compound & symmetry & system & functional & remark & result & measured \\
\hline
CCl3F3Si & C2/m & - & SevenNet-l3i5+D3(BJ) (machine-learned potential) & - & volume 21.5 Å³ per atom & volume = 21.24 Å³/atom (diffraction) \\
InAl3P4 & Amm2 & - & evGW@r2SCAN & - & calculated band gap 2.29 eV & - \\
Sb4Sc2Zn & #115 & ε_biax = +1.6% in the (001) plane & r2SCAN meta-GGA & doubtful: the k-mesh, or the interpolation on it, may be too coarse & density of states within about 0.2 eV of the Fermi level 0.322 states/eV per atom & - \\
CoInMn2 & #216 & - & GGA-PBEsol & doubtful & density of states within about 0.2 eV of the Fermi level 0.532 states/eV per atom; mean Fermi velocity 1.796 10⁵ m/s; spin polarisation near the Fermi level 20.06 %; largest spin moment on one atom 3.039 μB & - \\
Sn5CdTe6 & C2/m & +3% uniaxial strain along [010], other dimensions held & GGA-PBEsol & - & energy relative to the unstrained cell 6.034 meV/atom; uniaxial stress, positive in tension 2.227 GPa & - \\
Y3ScGa2Se6 & Cm & +0.8% biaxial strain in the (100) plane & PET-OMAD-S (machine-learned potential) & - & volume 23.4 Å³ per atom & - \\
AgAuIn2Pd2 & #156 & (0001) in-plane biaxial strain of +3%, no out-of-plane cell relaxation & GGA-PBEsol & doubtful & energy relative to the unstrained cell 29.19 meV/atom & - \\
CaCrIrGe2 & I-4m2 & - & BLYP & doubtful: it includes the strain energy of another functional's geometry & formation energy -0.40 eV per atom & - \\
Nb3Se8Zr & #166 & - & r2SCAN+rVV10 & - & formation energy -1.08 eV per atom & - \\
AuScSn & #194 & - & PET-MAD-S 1.6 (machine-learned potential) & - & volume 20.7 Å³ per atom & AuScSn (F-43m): volume = 22.04 Å³/atom (diffraction) \\
AsBi2ClSe & #119 & under 0.5 GPa & r2SCAN meta-GGA & doubtful: the average over energy may be far from the value at the Fermi level itself, and can even change the other way & density of states within about 0.2 eV of the Fermi level 0.061 states/eV per atom & - \\
CoGe2Ir2PtSi6 & #6 & ε_biax = -3% in the (001) plane & r2SCAN+SOC & - & density of states within about 0.4 eV of the Fermi level 0.271 states/eV per atom; energy relative to the unstrained cell 12.12 meV/atom; mean in-plane stress, positive in tension -3.939 GPa & - \\